{"formula": "Cm4CN", "sg": "P4122", "xc": "r2SCAN+rVV10", "largest atomic moment [μB]": 6.67, "magnetisation [T]": 2.68, "size of the spin polarisation at Fermi level [%]": 32, "lead of parallel spins over the best other order [meV per magnetic atom]": 85}
{"formula": "CdScCeH7", "sg": "No. 12", "xc": "r2SCAN+rVV10", "largest atomic moment [μB]": 0.89, "magnetisation [T]": 0.00, "size of the spin polarisation at Fermi level [%]": 0.00, "lead of parallel spins over the best other order [meV per magnetic atom]": -34}
{"formula": "ZnScO2", "sg": "P3", "xc": "DFT (r2SCAN)", "largest atomic moment [μB]": 0.14, "magnetisation [T]": 0.01, "size of the spin polarisation at Fermi level [%]": 63, "lead of parallel spins over the best other order [meV per magnetic atom]": 15}
{"formula": "Mn5O8", "sg": "P4332", "xc": "r2SCAN+U", "largest atomic moment [μB]": 3.96, "magnetisation [T]": 0.73, "lead of parallel spins over the best other order [meV per magnetic atom]": -4, "measured": "Mn5O8 (C2/m): ordered moment = 3.8 μB (for Mn, give or take 0.2, the largest of three sites, at 9 K, by neutron diffraction, on a powder)"}
{"formula": "NiBiY2O6", "sg": "No. 14", "xc": "r2SCAN+U+rVV10", "largest atomic moment [μB]": 1.67, "magnetisation [T]": 0.00, "lead of parallel spins over the best other order [meV per magnetic atom]": -46}
{"formula": "NiAl3O8H4", "sg": "No. 4", "xc": "r2SCAN+U", "remark": "the magnetic order is undecided", "largest atomic moment [μB]": 1.06, "magnetisation [T]": 0.10, "lead of parallel spins over the best other order [meV per magnetic atom]": 0.0}
{"formula": "Co3FeF12", "sg": "P-1", "xc": "r2SCAN+U", "largest atomic moment [μB]": 4.08, "magnetisation [T]": 0.02, "lead of parallel spins over the best other order [meV per magnetic atom]": -112}
{"formula": "SnNbSe4", "sg": "P63/mmc", "xc": "r2SCAN+rVV10", "remark": "the magnetic order is undecided", "largest atomic moment [μB]": 0.45, "magnetisation [T]": 0.04, "size of the spin polarisation at Fermi level [%]": 5, "lead of parallel spins over the best other order [meV per magnetic atom]": 0.0}